crystal	space group	case	theory	remark	result	expt.
Co8Ru	I4/mmm, #139	-	PBEsol+DMFT	-	max. long-lived d moment (PM state) 0.701 μB; largest instantaneous d-electron local moment 1.622 μB; quasi-particle mass in units of the bare band mass 2.143	-
Ag2Au8NbTa	P4/mmm, #123	+0.75% uniaxial deformation along [001]	DFT-r2SCAN	-	volume 17.5 Å^3/atom	-
TlLiNaPO4	I-4, #82	-	DFT-PBEsol	-	formation energy -2.04 eV/atom	-
Mo4CrNb	Cmmm, #65	-	DFT-PBEsol	-	Debye characteristic temperature from elastic data 460.8 K	-
AlIn5P4Sb2	Cm, #8	+1% uniaxial deformation along [010]	optPBE-vdW	-	total energy per atom referenced to zero strain 0.622 meV per atom; applied uniaxial stress (σ > 0 for tension) 0.694 GPa	-
L12 Rh3Ti	-	-	HSE03	-	calculated band gap Eg 0.00 eV	band gap 0 eV (a metal, no gap)
Ni6Nb7	R-3m, #166	+2% uniaxial deformation along [1-100]	DFT-PBEsol	-	N(E) within ~0.4 eV of EF 1.039 states/eV per atom; total energy per atom referenced to zero strain 4.268 meV per atom; applied uniaxial stress (σ > 0 for tension) 5.145 GPa	-
D019 SnNi3	-	+2% uniaxial deformation along [0001]	DFT-r2SCAN	-	calculated band gap Eg 0.00 eV	unstrained SnNi3 (P63/mmc): band gap 0 eV (a metal, no gap)
spinel Cr2CuSe4	-	-2.25% uniaxial deformation along [111]	DFT-PBEsol	-	N(E) within ~0.4 eV of EF 0.348 states/eV per atom; spin polarisation of the electronic states near the Fermi level 66.59 %; maximum local spin moment 2.754 μB; total energy per atom referenced to zero strain 2.719 meV per atom; applied uniaxial stress (σ > 0 for tension) -1.967 GPa	unstrained Cr2CuSe4 (spinel, Fd-3m): ordered moment 2.8079 μB (for Cr, 4.2 K, B site)
Sr4Al6O12Te	I-43m	-	rMS-RPBEl	doubtful: it includes the strain energy of another functional's geometry	formation energy -2.88 eV/atom	-
Pd2V	Immm, #71	+2% (010) biaxial strain	DFT-PBEsol	-	volume 14.0 Å^3/atom	unstrained Pd2V (Immm): volume 14.18 Å³/atom (diffraction)
hafnium oxide	Pbcn, #60	-0.75% uniaxial deformation along [001]	DFT-PBEsol	-	me* 0.98 mₑ	-
MoRb4S4	P-43m, #215	-	DFT-PBEsol	-	formation energy -0.86 eV/atom	-
stannite Cu2CdSiTe4	I-42m	-	TPSS	-	calculated band gap Eg 0.54 eV	-
AgCNTe	Pnnm, #58	-	LAK	-	hole conductivity effective mass (directional harmonic mean) 0.493 mₑ; median optical transition energy E_med 5.457 eV	-
GeSn3TeSe3	Amm2, #38	-	optB88-vdW	doubtful: it includes the strain energy of another functional's geometry	formation energy -0.40 eV/atom	-
AlB3N3As	Pm	-	DFT (LDA)	-	N(E) within ~0.2 eV of EF 0.149 states/eV per atom	-
ZnSn2PbSe4	P4mm, #99	-	DFT-r2SCAN	-	formation energy -0.44 eV/atom	-
C5H8F4N2O	C2/c, #15	+1.5% (001) biaxial strain	HSE06+D3(BJ)	-	calculated smallest direct gap 6.426 eV	-
FeTlF6	R-3, #148	-	RPA@PBEsol	doubtful: it includes the strain energy of another functional's geometry	formation energy -2.05 eV/atom	-
W3TiC2N2	P3m1, #156	lattice parameters set to CrW3C2N2 values	AM05	-	N(E) within ~0.2 eV of EF 0.427 states/eV per atom; maximum local spin moment 0.001 μB	-
RhIrMoTa	Pmmm, #47	-	rev-vdW-DF2	-	K0 287 GPa	-
Zn2Mg3STe4	R3m, #160	lattice parameters set to Cd3Zn2STe4 values	PBEsol+D3(BJ)	-	calculated band gap Eg 0.85 eV	-
FeRu2LaO6	R3, #146	-2.4% (0001) biaxial strain	DFT-PBEsol	-	N(E) within ~0.2 eV of EF 0.511 states/eV per atom; spin polarisation of the electronic states near the Fermi level 76.58 %; maximum local spin moment 3.587 μB	-
Cu2AgCo9	P-1, #2	-0.5% (001) biaxial strain	DFT-HSE06	-	volume 12.5 Å^3/atom	-
θ-dinickel silicide	-	-	DFT-PBEsol	-	formation energy -0.59 eV/atom	Ni2Si (anti-PbCl2 type, low-temperature form, Pnma): formation enthalpy -132 kJ/mol, or -0.455 eV/atom (298 K)
LiAg2SbCl6	R3	-	DFT-PBEsol	doubtful	hole conductivity effective mass (directional harmonic mean) 1.967 mₑ	-
HfSr2SbO6	P21/c, #14	-	MACE-MPA-0 (machine-learned potential)	-	formation energy -2.83 eV/atom	-
MAX-phase GaV2C	-	-1% (0001) biaxial strain	DFT-HSE06	-	volume 11.4 Å^3/atom	-
GeSe	P63/mmc	-	PET-MAD-S 1.6 (machine-learned potential)	doubtful: it includes the strain energy of another functional's geometry	formation energy -0.09 eV/atom	GeSe (Pnma): formation enthalpy -50.3 kJ/mol (298.15 K, fluorine combustion calorimetry)
C2H3AgClN	P21/m, #11	pressure: 3 GPa	SG4	-	hole conductivity effective mass (directional harmonic mean) 2.103 mₑ	-
K2NiF4-type rubidium tetrafluoromanganate(II)	-	-	DFT-PBEsol	-	Hill-averaged shear modulus GH 19.38 GPa; modulus of elasticity (Hill average) 50.73 GPa; single-crystal elastic constant C11 78.40 GPa; single-crystal elastic constant C12 23.71 GPa; single-crystal elastic constant C13 29.24 GPa; single-crystal elastic constant C33 76.82 GPa	-